Calculated properties

Mg2HgZnO4 (Amm2); GGA-PBE; density: 5.511 g/cm³; mean distance to the nearest neighbour: 2.014 Å; lattice constant a: 3.351 Å; lattice constant b: 7.969 Å; lattice constant c: 8.542 Å; mean distance from the Hg site to its 4 nearest neighbours: 2.265 Å
Al3P2As (I-4m2); DFT-LDA; density: 2.884 g/cm³; mean distance to the nearest neighbour: 2.376 Å; lattice constant a: 3.897 Å; lattice constant c: 16.52 Å; mean distance from the Al site to its 4 nearest neighbours: 2.386 Å
zinc-blende ScN (F-43m); GGA-PBE; density: 3.339 g/cm³; mean distance to the nearest neighbour: 2.120 Å; lattice constant a: 4.895 Å; mean distance from the Sc site to its 4 nearest neighbours: 2.120 Å; vs expt.: ScN (cubic, Fm-3m): density = 4.21 g/cm³ (theoretical (fully dense) density)
In3B3N5As (P3m1); GGA-PBE; density: 5.852 g/cm³; mean distance to the nearest neighbour: 1.852 Å; lattice constant a: 3.240 Å; lattice constant c: 16.29 Å; mean distance from the N site to its first shell of neighbours: 1.920 Å
K2TaNbO6 (P4/mmm); GGA-PBE; density: 5.696 g/cm³; mean distance to the nearest neighbour: 2.180 Å; lattice constant a: 5.695 Å; lattice constant c: 4.027 Å; mean distance from the K site to its 8 nearest neighbours: 2.848 Å
Sr3LaSi8 (R32); GGA-PBE; density: 3.724 g/cm³; mean distance to the nearest neighbour: 2.674 Å; lattice constant a: 9.234 Å; lattice constant c: 11.35 Å; mean distance from the La site to its 8 nearest neighbours: 3.260 Å
In3Ga2AlAs6 (P3m1); GGA-PBEsol; density: 5.217 g/cm³; mean distance to the nearest neighbour: 2.514 Å; lattice constant a: 4.143 Å; lattice constant c: 20.56 Å; mean distance from the As site to its 4 nearest neighbours: 2.550 Å
TiSi3O8 (Immm); r2SCAN meta-GGA; density: 4.251 g/cm³; mean distance to the nearest neighbour: 1.784 Å; lattice constant a: 5.516 Å; lattice constant b: 6.011 Å; lattice constant c: 6.128 Å; mean distance from the Ti site to its 6 nearest neighbours: 1.917 Å
BiIn3Se2Te4 (Cm); PBE+D3(BJ); density: 6.970 g/cm³; mean distance to the nearest neighbour: 2.911 Å; lattice constant a: 7.278 Å; lattice constant b: 4.201 Å; lattice constant c: 19.20 Å; β of the conventional cell: 97.34 °
AgAuTe (Cmcm); GGA-PBEsol; density: 9.750 g/cm³; mean distance to the nearest neighbour: 2.693 Å; lattice constant a: 4.403 Å; lattice constant b: 8.592 Å; lattice constant c: 7.787 Å; mean distance from the Te site to its 4 nearest neighbours: 2.704 Å
ReSeTe (P-6m2); rev-vdW-DF2; density: 9.539 g/cm³; mean distance to the nearest neighbour: 2.621 Å; lattice constant a: 3.465 Å; lattice constant c: 13.15 Å; mean distance from the Re site to its 6 nearest neighbours: 2.621 Å
ScBi2AlO6 (R3); GGA-PBE; density: 7.628 g/cm³; mean distance to the nearest neighbour: 2.036 Å; lattice constant a: 5.604 Å; lattice constant c: 14.07 Å; mean distance from the Bi site to its 6 nearest neighbours: 2.427 Å
FeCoB2 (Imma); GGA-PBEsol; density: 7.366 g/cm³; mean distance to the nearest neighbour: 1.946 Å; lattice constant a: 2.880 Å; lattice constant b: 2.933 Å; lattice constant c: 14.56 Å; mean distance from the Co site to its 7 nearest neighbours: 2.104 Å
Pb2In2Se5 (P-3m1); rev-vdW-DF2; density: 7.042 g/cm³; mean distance to the nearest neighbour: 2.883 Å; lattice constant a: 4.132 Å; lattice constant c: 16.57 Å; mean distance from the In site to its 6 nearest neighbours: 2.849 Å
PbMoCSn (P3m1); rev-vdW-DF2; density: 8.659 g/cm³; mean distance to the nearest neighbour: 2.344 Å; lattice constant a: 3.370 Å; lattice constant c: 25.38 Å; mean distance from the Mo site to its first shell of neighbours: 1.925 Å
Hf4CN3 (Cmmm); r2SCAN meta-GGA; density: 13.60 g/cm³; mean distance to the nearest neighbour: 2.260 Å; lattice constant a: 6.426 Å; lattice constant b: 9.082 Å; lattice constant c: 3.214 Å; mean distance from the Hf site to its 6 nearest neighbours: 2.272 Å
KBiHf2O6 (Amm2); GGA-PBE; density: 8.083 g/cm³; mean distance to the nearest neighbour: 2.146 Å; lattice constant a: 8.303 Å; lattice constant b: 5.812 Å; lattice constant c: 5.969 Å; mean distance from the Bi site to its first shell of neighbours: 2.182 Å
Ca2ZrFeO6 (Fm-3m); GGA-PBE; density: 4.468 g/cm³; mean distance to the nearest neighbour: 2.065 Å; lattice constant a: 7.832 Å; mean distance from the Ca site to its 12 nearest neighbours: 2.771 Å
ScVW (Imma); GGA-PBE; density: 8.742 g/cm³; mean distance to the nearest neighbour: 2.805 Å; lattice constant a: 5.320 Å; lattice constant b: 5.334 Å; lattice constant c: 7.491 Å; mean distance from the Sc site to its 16 nearest neighbours: 3.152 Å
Cu2GaAl2 (P3m1); GGA-PBEsol; density: 5.723 g/cm³; mean distance to the nearest neighbour: 2.456 Å; lattice constant a: 4.110 Å; lattice constant c: 4.973 Å; mean distance from the Cu site to its 11 nearest neighbours: 2.602 Å
SnPbSeTe (P4/nmm); rev-vdW-DF2; density: 7.174 g/cm³; mean distance to the nearest neighbour: 3.051 Å; lattice constant a: 4.436 Å; lattice constant c: 12.53 Å; mean distance from the Pb site to its 3 nearest neighbours: 3.127 Å
Cd2Sn4S3Se3 (P2/m); GGA-PBEsol; density: 5.997 g/cm³; mean distance to the nearest neighbour: 2.831 Å; lattice constant a: 7.083 Å; lattice constant b: 4.090 Å; lattice constant c: 9.872 Å; β of the conventional cell: 90.06 °
La4As3 (I-43d); GGA-PBEsol; density: 6.914 g/cm³; mean distance to the nearest neighbour: 3.005 Å; lattice constant a: 9.085 Å; mean distance from the As site to its 8 nearest neighbours: 3.149 Å
Mg4S2SeTe (P3m1); GGA-PBEsol; density: 2.957 g/cm³; mean distance to the nearest neighbour: 2.506 Å; lattice constant a: 4.200 Å; lattice constant c: 13.53 Å; mean distance from the Mg site to its 4 nearest neighbours: 2.567 Å
BaB6 (Pm-3m), -2.4% biaxial strain in the (110) plane; GGA-PBEsol; density: 4.570 g/cm³; mean distance to the nearest neighbour: 1.898 Å; shortest distance from B to its first shell of neighbours: 1.681 Å; longest distance from B to its first shell of neighbours: 1.775 Å; strain normal to the (110) plane: 1.027 %; vs expt.: unstrained BaB6 (cubic, Pm-3m): density = 4.36 g/cm³ (289 K)
Li2PtCd (F-43m); GGA-PBE; density: 8.217 g/cm³; mean distance to the nearest neighbour: 2.763 Å; lattice constant a: 6.381 Å; mean distance from the Cd site to its 8 nearest neighbours: 2.763 Å
C5Ge2Si5 (Pmm2); GGA-PBEsol; density: 3.929 g/cm³; mean distance to the nearest neighbour: 1.905 Å; lattice constant a: 3.016 Å; lattice constant b: 3.248 Å; lattice constant c: 14.91 Å; mean distance from the C site to its 4 nearest neighbours: 1.887 Å
yttrium platinum antimonide (F-43m); GGA-PBEsol; density: 9.708 g/cm³; mean distance to the nearest neighbour: 2.825 Å; lattice constant a: 6.523 Å; mean distance from the Y site to its 4 nearest neighbours: 2.825 Å; vs expt.: a = 6.532 Å (powder)
Sr2HfZrO6 (P4/mbm); GGA-PBEsol; density: 6.606 g/cm³; mean distance to the nearest neighbour: 2.177 Å; lattice constant a: 5.725 Å; lattice constant c: 8.298 Å
Ga2AlSb3 (Cm); GGA-PBE; density: 4.887 g/cm³; mean distance to the nearest neighbour: 2.690 Å; lattice constant a: 16.32 Å; lattice constant b: 4.394 Å; lattice constant c: 10.48 Å; β of the conventional cell: 105.9 °
B4Ge (R-3m); DFT-LDA; density: 4.142 g/cm³; mean distance to the nearest neighbour: 1.839 Å; lattice constant a: 6.224 Å; lattice constant c: 12.46 Å; mean distance from the Ge site to its first shell of neighbours: 2.173 Å
Ga3NSb2 (Immm); rev-vdW-DF2; density: 6.439 g/cm³; mean distance to the nearest neighbour: 2.391 Å; lattice constant a: 3.107 Å; lattice constant b: 4.931 Å; lattice constant c: 15.71 Å; mean distance from the Ga site to its 2 nearest neighbours: 2.225 Å